{"compound": "CsNiSnF₇", "space_group": "No. 63", "method": "PBE+U", "mean atomic volume [Å³ per atom]": 16}
{"compound": "wurtzite indium nitride", "method": "LDA", "mean atomic volume [Å³ per atom]": 15, "experiment": "volume 15.39 Å³/atom (diffraction)"}
{"compound": "IrCoAl₂", "space_group": "No. 139", "method": "PET-OMat-S (machine-learned potential)", "mean atomic volume [Å³ per atom]": 13}
{"compound": "K₃Mn₂SbO₆", "space_group": "No. 12", "method": "PBE+U", "mean atomic volume [Å³ per atom]": 14}
{"compound": "HfSi3C2Ge2", "space_group": "P3m1", "method": "rVV10", "mean atomic volume [Å³ per atom]": 16}
{"compound": "Co₂Bi₂Cr₂O₉", "space_group": "No. 14", "method": "PBE+U", "mean atomic volume [Å³ per atom]": 14}
{"compound": "Sr4CuCoN4", "space_group": "C2/m", "method": "RPBE", "mean atomic volume [Å³ per atom]": 19}
{"compound": "PbSiGe2", "space_group": "P-4m2", "system": "-0.5% biaxial strain in the (001) plane", "method": "rev-vdW-DF2", "mean atomic volume [Å³ per atom]": 27}
{"compound": "CGeSi₁₀", "space_group": "No. 8", "method": "r²SCAN", "mean atomic volume [Å³ per atom]": 18}
{"compound": "HfTaN₂", "space_group": "No. 187", "system": "[0001] axis strained uniaxially by +0.5%", "method": "PBEsol", "mean atomic volume [Å³ per atom]": 11}
{"compound": "ordered AlAs₀.₇₅Sb₀.₂₅", "space_group": "No. 25", "method": "PET-MAD-S 1.6 (machine-learned potential)", "mean atomic volume [Å³ per atom]": 24}
{"compound": "AuSn₃", "space_group": "No. 221", "method": "PET-MAD-S 1.6 (machine-learned potential)", "mean atomic volume [Å³ per atom]": 24}
{"compound": "Bi2RuAlO6", "space_group": "R-3", "method": "MACE-MPA-0 (machine-learned potential)", "mean atomic volume [Å³ per atom]": 12}
{"compound": "CoAu2AgSn4", "space_group": "P2/m", "system": "+1% uniaxial strain along [010]", "method": "MACE-MPA-0 (machine-learned potential)", "mean atomic volume [Å³ per atom]": 22}
{"compound": "AlInO₃", "space_group": "No. 194", "method": "r²SCAN", "mean atomic volume [Å³ per atom]": 11}
{"compound": "RhPd", "space_group": "No. 123", "system": "[110] axis strained uniaxially by -1.2%", "method": "PBEsol", "mean atomic volume [Å³ per atom]": 14}
{"compound": "PrAu₂Al₂", "space_group": "No. 129", "system": "(110) in-plane biaxial strain of +0.75%", "method": "PBEsol", "mean atomic volume [Å³ per atom]": 20}
{"compound": "ordered Ta₀.₂₅Nb₀.₇₅Bi", "space_group": "No. 25", "system": "1.5 GPa", "method": "PBE", "mean atomic volume [Å³ per atom]": 23}
{"compound": "CuS2", "space_group": "Pa-3", "system": "-3% uniaxial strain along [111]", "method": "PET-OMat-S (machine-learned potential)", "mean atomic volume [Å³ per atom]": 16, "experiment": "unstrained CuS2 (Pa-3): volume 16.17 Å³/atom (diffraction)"}
{"compound": "Lu₆AuCd", "space_group": "No. 200", "method": "PET-OMat-S (machine-learned potential)", "mean atomic volume [Å³ per atom]": 26}
{"compound": "TiAsCl", "space_group": "No. 156", "system": "(0001) in-plane biaxial strain of -0.5%", "method": "PBE+D3(BJ)", "mean atomic volume [Å³ per atom]": 20}
{"compound": "InTe", "space_group": "Fm-3m", "system": "at 2 GPa", "method": "PBE+D3(BJ)", "mean atomic volume [Å³ per atom]": 28, "experiment": "InTe (Fm-3m) at ambient pressure: volume 29.22 Å³/atom (diffraction)"}
{"compound": "Fe₂Co₃Au₃", "space_group": "No. 99", "method": "PET-OMat-S (machine-learned potential)", "mean atomic volume [Å³ per atom]": 14}
{"compound": "TiWRuPt", "space_group": "No. 99", "method": "PBE", "mean atomic volume [Å³ per atom]": 16}
{"compound": "berlinite (AlPO4)", "space_group": "P3121", "system": "+3% uniaxial strain along [11-20]", "method": "LDA", "mean atomic volume [Å³ per atom]": 12, "experiment": "unstrained AlPO4 (P3221): volume 12.88 Å³/atom (298 K, diffraction)"}
{"compound": "ordered AlTe₀.₅Se₀.₂₅S₀.₂₅", "space_group": "No. 6", "method": "PET-OMat-S (machine-learned potential)", "mean atomic volume [Å³ per atom]": 29}
{"compound": "zeta-FeZn₁₃", "system": "(001) in-plane biaxial strain of -2%", "method": "PBE", "mean atomic volume [Å³ per atom]": 14, "experiment": "unstrained FeZn13 (C2/m): volume 14.66 Å³/atom (293 K, diffraction)"}
{"compound": "BiSb₃SeTe₅", "space_group": "No. 8", "system": "(010) in-plane biaxial strain of +0.8%", "method": "PBE+D3(BJ)", "mean atomic volume [Å³ per atom]": 31}
{"compound": "ZrGeSi₂O₈", "space_group": "No. 160", "method": "rigid-ion Morse (force field)", "mean atomic volume [Å³ per atom]": 21}
{"compound": "Nowotny–Juza lithium zinc phosphide", "system": "[110] axis strained uniaxially by +2.25%", "method": "SCAN", "mean atomic volume [Å³ per atom]": 16, "experiment": "unstrained LiZnP (F-43m): volume 16.08 Å³/atom (diffraction)"}
{"compound": "ordered ZrGe₀.₅Si₀.₅O₄", "space_group": "No. 160", "system": "3 GPa", "method": "PBE", "mean atomic volume [Å³ per atom]": 24}
{"compound": "YRu₂P₂", "space_group": "No. 139", "method": "r²SCAN", "mean atomic volume [Å³ per atom]": 16}